Computed values

1. RbScCr4Te8 (C2/m, #12): DFT-r2SCAN volume 28.7 Å^3/atom
2. YCI (C2/m, #12): DFT-PBE volume 27.2 Å^3/atom [measured: volume = 24.03 Å³/atom (diffraction)]
3. RbTlSe (P3m1, #156): r2SCAN+rVV10 volume 36.1 Å^3/atom
4. Ag5Sn2Cl9 (I4/mmm, #139): DFT-r2SCAN volume 25.6 Å^3/atom
5. CsNbS3 (P63mc, #186): r2SCAN+rVV10 volume 27.6 Å^3/atom
6. SrZnPF (P4/nmm, #129): r2SCAN+rVV10 volume 17.9 Å^3/atom [measured: volume = 18.31 Å³/atom (diffraction)]
7. LaPd2Ga2 (P4/nmm): DFT-r2SCAN volume 19.6 Å^3/atom
8. Mn(OH)3 (P3): r2SCAN+rVV10 volume 7.4 Å^3/atom
9. CuCoMnF6 (P1, #1): r2SCAN+U volume 12.1 Å^3/atom
10. BeB2O4 (Pna21, #33): DFT-HSE06 volume 7.0 Å^3/atom
11. FeMoN2 (P63/mmc): DFT-r2SCAN volume 9.7 Å^3/atom
12. BiIrF6 (R-3, #148): DFT-r2SCAN volume 11.7 Å^3/atom
13. CuFeS2 (I-42d): r2SCANh volume 18.2 Å^3/atom [measured: volume = 18.22 Å³/atom (diffraction)]
14. Sr2MgPoO6 (R3, #146): DFT-r2SCAN volume 14.8 Å^3/atom
15. delta-TaON: DFT-r2SCAN volume 13.1 Å^3/atom [measured: TaON (P21/c): volume = 10.66 Å³/atom (diffraction)]
16. Ba10LaVO13 (P4mm, #99): r2SCAN+U volume 19.4 Å^3/atom
17. AmCrB4 (Cmmm, #65): DFT-r2SCAN volume 10.1 Å^3/atom
18. NaTlBr2 (I41/amd, #141): r2SCAN+rVV10 volume 31.6 Å^3/atom
19. HfCuSi (Pnma): DFT-r2SCAN volume 15.0 Å^3/atom
20. TaNS (P63mc, #186): r2SCAN+rVV10 volume 16.1 Å^3/atom
21. Fe2NiGa (F-43m): DFT-PBE volume 11.9 Å^3/atom [measured: Fe2NiGa (Fm-3m): volume = 12.07 Å³/atom (diffraction)]
22. MnFeSc2O6 (Pc, #7): DFT-r2SCAN volume 10.8 Å^3/atom
23. OsAu2Be3 (P4/mmm, #123): DFT-r2SCAN volume 12.1 Å^3/atom
24. Ce2In (P63/mmc): DFT-r2SCAN volume 30.3 Å^3/atom
25. AgGaSeS (P21/c): DFT-PBE volume 22.2 Å^3/atom
26. CoFeF6 (P21/c, #14): PBE+U volume 13.8 Å^3/atom
27. TlAu3Se2 (P-3m1, #164): HSEsol volume 26.7 Å^3/atom
28. C5H2N3Cl (P1): PBE+D3 volume 13.3 Å^3/atom
29. FeAl3O6 (R3): r2SCAN+U volume 8.9 Å^3/atom
30. Na3Ni2AlO6 (C2, #5): r2SCAN+U volume 9.7 Å^3/atom
31. Ti8Sn (Cmcm): DFT-PBE volume 17.8 Å^3/atom
32. RaAl2Se4 (I422, #97): HSEsol volume 29.3 Å^3/atom